Simulation summary

compound  symmetry  case  experiment  functional  result
trirutile-type nickel tantalate  -  -  -  Boltzmann equation in r2SCAN+U  share of the lattice thermal conductivity that is tunnelling between modes at 300 K by the Boltzmann equation in r2SCAN+U 8.29 %; mean width of the phonons, as a share of their frequency, at 300 K by the Boltzmann equation in r2SCAN+U 3.07 %
monoclinic Ag2HgGeTe2S2  C2  -  -  G₀W₀@r2SCAN, with spin-orbit coupling where it matters, averaged at 300 K, over all directions  mean electron mass by G0W0 0.13 mₑ
rhombohedral HfZrN2  R-3m  -  -  PBEsol  resistivity at 300 K of a square wire 8 nm wide 20.6 μΩ cm
hexagonal manganese(II) sulfide (MnS)  P63/mmc  -  MnS (Fm-3m): formation enthalpy = -214 kJ/mol (298 K, thermochemical tables)  r2SCAN  energy of formation -1.09 eV/atom
trigonal TaW2Si4N9  P3m1  -  -  r2SCAN  net moment 0.00 μB/atom
tetragonal LiAg3  I4/mmm  (101) face  -  r2SCAN  work function 3.29 eV
Li2YScC2  P-4m2  -  -  r2SCAN  energy of formation -0.28 eV/atom
rhombohedral MgGe4Te5  R-3m  -  -  r2SCAN+rVV10  net moment 0.00 μB/atom
cubic potassium hexaboride (KB6)  Pm-3m  -  -  r2SCAN  contrast of the reflectance between polarisations at 555 nm 0 points
cubic Ba2Pb  Fm-3m  (211) face  -  r2SCAN  surface energy 0.43 J/m2
orthorhombic Pt3S4  Cmmm  -  -  r2SCAN+rVV10  net moment 0.00 μB/atom
NiAs-type titanium monoselenide  P63/mmc  (10-10) face  -  r2SCAN+D4  work function 4.08 eV